compound & symmetry & system & functional & theoretical bandgap energy [eV] & measured \\
\hline
Bi$_{14}$MoO$_{24}$ & P1, No. 1 & - & HSE06 & 3.80 & - \\
Na$_{2}$AsS$_{3}$ & C2/m, No. 12 & start: r²SCAN & GW (G0W0 from r2SCAN) & 3.94 & - \\
LiZn$_{2}$AlSe$_{4}$ & I$\bar{4}$2m, No. 121 & - & HSE06 & 3.10 & - \\
Ba3V2O8 & R-3m & - & HSE06 with spin-orbit coupling & 5.37 & band gap = 3.8 eV (powder, diffuse reflectance) \\